DFT results

Compound & Space group & Functional & Remark & Mean atomic volume [Å³/atom] & observed \\
\hline
Bi3FeMo2O12 & C2/c & r2SCANh & - & 13.8 & - \\
hexagonal Pr2O3 & - & rev-vdW-DF2 & - & 15.9 & Pr2O3 (P321): volume = 15.40 Å³/atom (diffraction) \\
rock-salt ThC & No. 225 & HSEsol & - & 18.8 & - \\
CdCl2-type NiCl2 & - & revPBE+D3 & D3 may have made this false & 19.2 & volume = 20.31 Å³/atom (diffraction) \\
spinel LiTi2O4 & - & optB88-vdW & - & 10.6 & volume = 10.55 Å³/atom (diffraction) \\
luberoite (Pt5Se4) & - & optB88-vdW & - & 19.3 & volume = 18.35 Å³/atom (diffraction) \\
BaAl4Se7 & No. 7 & hybrid DFT (HSE06) & - & 27.0 & volume = 25.32 Å³/atom (93 K, diffraction) \\
MoPt & No. 51 & PET-OMATPES (a learned potential that was trained on r2SCAN), at its own relaxed structure and not DFT's & - & 15.2 & - \\